Simulation summary

La3SiN (space group Pnma); r²SCAN+rVV10; net magnetization 0.00 Bohr magnetons per atom
SrGa2O(BO3)2 (space group R-3c); Meep, on r²SCAN with the gap of HSE06; WGP extinction ratio at 193 nm 1.3 dB; TM transmittance of the wire-grid polarizer at 193 nm 88 %
Y2BC2 (001) surface (space group I4/mmm); DFT-PBEsol; surface energy per unit area 1.77 J/m^2
YNi4In6 (space group P-6m2); DFT-r2SCAN; calculated density 8.34 g/cm3; E_compound − E_competing phases 101 meV per atom; atomisation energy per atom 3.61 eV per atom; electronic DOS g(EF) 0.53 per eV per atom
ZnIn2SnP4 (space group I-42m), temperature: 300, grain: 20; Boltzmann equation in PET-MAD, on a structure that the potential relaxed and DFT didn't; ratio of coherences' conductivity κC to total lattice thermal conductivity at 300 K (Boltzmann equation, machine-learned force field) 0.14 %; four-phonon scattering rate normalized to the total rate for heat-carrying phonons at 300 K (BTE with MLP force constants) 20.4 %; phonon MFP at 50% of cumulative κL at 300 K from the Boltzmann transport equation with an MLIP 393.0 nm; lattice thermal conductivity κa at 300 K (Boltzmann transport, ML potential) 37.75 W/(m K); lattice thermal conductivity along the b axis at 300 K from the Boltzmann transport equation with a machine-learning potential 37.75 W/(m K); c-axis lattice thermal conductivity at 300 K from the Boltzmann transport equation with a machine-learned potential 37.86 W/(m K)
Fe3Co7 (201) surface (space group C2/m); DFT-r2SCAN; surface energy per unit area 2.70 J/m^2
CsSbO3 (space group R-3); Boltzmann equation in r²SCAN+rVV10; off-diagonal share of the lattice thermal conductivity at 300 K from r2SCAN Boltzmann transport 5.35 %; maximum-to-minimum directional phonon thermal conductivity ratio at 300 K from vdW-corrected r²SCAN 3.77; lowest principal lattice thermal conductivity at 300 K from the phonon Boltzmann equation with r2SCAN force constants 1.27 W/(m K); average frequency-normalised phonon broadening at 300 K from r2SCAN including dispersion interactions 1.9 %; average κL at 300 K (BTE, r2SCAN) 3.62 W/(m K)
Sc4Ga4O11 (space group P1); DFT-r2SCAN; calculated minimum direct energy gap 2.35 eV
K2Cu2ThS4 (space group C2/m); DFT-HSE06; net magnetization 0.00 Bohr magnetons per atom
Sm3AuO6 (space group P-1); DFT-r2SCAN; clamped-ion permittivity ε∞ computed with the r2SCAN functional 4.75
beta-Si3N4 (space group P63/m); DFT-r2SCAN; largest eigenvalue of κ_lat (r2SCAN, phonon BTE, T = 300 K) 314.34 W/(m K)
K2Ni12As7 (space group P-6), compare: mixture; DFT-PBEsol; volume calculated with the PBEsol functional 13.76 Å3/atom; formation energy calculated with the PBEsol functional -0.293 eV per atom; vs experimental value: volume = 13.72 Å³/atom (diffraction)
wurtz-stannite Ag2CdSiS4; DFT-HSE06; calculated minimum direct energy gap 2.21 eV; vs experimental value: band gap = 2.56 eV (powder, diffuse reflectance)
Bi4O4Se3 (space group Amm2); HSE06 with spin-orbit coupling; single-axis share of the spin texture at the conduction band minimum in HSE06 100 %; conduction-band-edge spin splitting calculated with HSE06 260 meV; HSE06 band-gap energy (SOC included) 0.79 eV; proportion of spin along one axis at the top of the valence band (HSE06 functional) 99 %; VB-edge spin splitting Δv from HSE06 0.000 meV; VBM k-linear spin-splitting strength (HSE06+SOC) 0.09 eV Å
ordered AgGaTe0.5S1.5 (space group C2); r²SCAN+rVV10; shear elastic modulus 15 GPa; modulus of elasticity 42 GPa
SrNi3S3 (space group P63/m); r²SCAN+rVV10 (remark: the magnetic order is undecided); maximum local magnetic moment 0.68 μ_B; μ_0M_s 0.00 T; absolute value of the spin polarization at EF 0.00 %; energy of the lowest non-ferromagnetic order relative to the ferromagnetic state -36 meV per magnetic atom
CaBiO3 (space group R3); r²SCAN's bands fitted to HSE06's (with spin-orbit coupling); energy gap Eg of the band structure used, at the HSE06+SOC level 2.80 eV
Ba(OH)I (space group Pnma); r²SCAN, without spin-orbit coupling, over all directions; average electron effective mass 0.38 mₑ
BaSrZrSnO6 (space group F-43m); DFT-r2SCAN; net magnetization 0.00 Bohr magnetons per atom
Ce2OsSi3 (space group Fmmm); DFT-r2SCAN (remark: the magnetic order is undecided); net magnetization 0.00 Bohr magnetons per atom
Th2Tl (112) surface (space group I4/mcm); DFT-r2SCAN; surface energy per unit area 1.06 J/m^2
LuCuO2 (space group R-3m); r²SCANh, of the electrons alone, at long wavelengths; birefringence 0.171; refractive index (RI) 2.106
BaPd3Sn2 (11-21) surface (space group P6mm); DFT-r2SCAN; surface energy per unit area 0.67 J/m^2
Cs2LiNbSe4 (space group Fddd); DFT-r2SCAN; clamped-ion permittivity ε∞ computed with the r2SCAN functional 3.93